Calculated properties

rhombohedral Ni₂CuTeO₆ (R3) by MACE-MPA-0 (machine-learned potential) => elastic constant C44 26.21 GPa, Poisson's ratio (Hill) 0.404, longitudinal wave velocity of the polycrystalline aggregate 5.861 km s⁻¹, polycrystalline transverse sound velocity 2.356 km s⁻¹, Debye temperature from elastic wave velocities 359.1 K
cubic SnSi₃C₄ (P4̄3m), [111] axis strained uniaxially by -0.8% by GW (G₀W₀@PBE) => computed energy band gap 2.39 eV
HfNb2N3 (P4/mmm), at 6 GPa by AM05 => electronic DOS in a window of about ±0.4 eV centered on the Fermi energy 0.425 states/eV per atom
α′-V₂NaO₅, Pmmn before relaxation by DFT (PBEsol) => mean atomic volume 12.2 Å3/atom; vs experimental value: volume 12.12 Å³/atom (diffraction)
tetragonal Hf₂SrBaO₆ (P4/mmm), biaxially strained by -3% in the (001) plane by DFT (PBEsol) => mean atomic volume 13.4 Å3/atom
tetragonal CaSi₂ (I4/mmm) by DFT (PBEsol) => enthalpy of formation -0.25 eV atom⁻¹; vs experimental value: CaSi2 (R-3m): formation enthalpy -151.04 kJ/mol, or -0.52181 eV/atom
monoclinic ZrGeSi₄N₈ (Pm) by PET-OMat-S+D3(BJ) (machine-learned potential) => mean atomic volume 11.8 Å3/atom
antifluorite Li₂O, +3.6% (110) biaxial strain, out-of-plane dimension fixed by r2SCAN meta-GGA => computed min. direct gap 5.765 eV
trigonal Mo₃NbS₇Se (P3m1), biaxially strained by -0.5% in the (0001) plane by BLYP (remark: doubtful) => electronic DOS in a window of about ±0.4 eV centered on the Fermi energy 0.193 states/eV per atom
CuPt-ordered Ga₂PAs by PBE+D3 => mean atomic volume 22.0 Å3/atom
CrNbSe4, sheet, -1.2% biaxial strain in its plane by PW91 => computed energy band gap 0.00 eV
orthorhombic Ga₃InSbAs₃ (Pmm2) by PET-OMAD-S+D3(BJ) (machine-learned potential) (remark: without LO-TO splitting) => top zone-centre optical mode 266 1/cm
monoclinic GaInO₃ (C2/m), biaxially strained by -1.6% in the (001) plane by PET-OMAD-S (machine-learned potential) => strain energy E_s 5.517 meV atom⁻¹, ⟨σ_∥⟩ (tension positive) -4.435 GPa
orthorhombic RuSrO₃ by WC => electronic DOS in a window of about ±0.4 eV centered on the Fermi energy 0.846 states/eV per atom
monoclinic Ta₂ScLuO₈ (Cm), [100] axis strained uniaxially by -2% by DFT (PBE) (remark: doubtful) => reciprocal of the direction-averaged inverse hole effective mass 7.465 m0
orthorhombic Zr₂LaNaO₆ (Imm2) by SevenNet-0 (machine-learned potential) => enthalpy of formation -3.16 eV atom⁻¹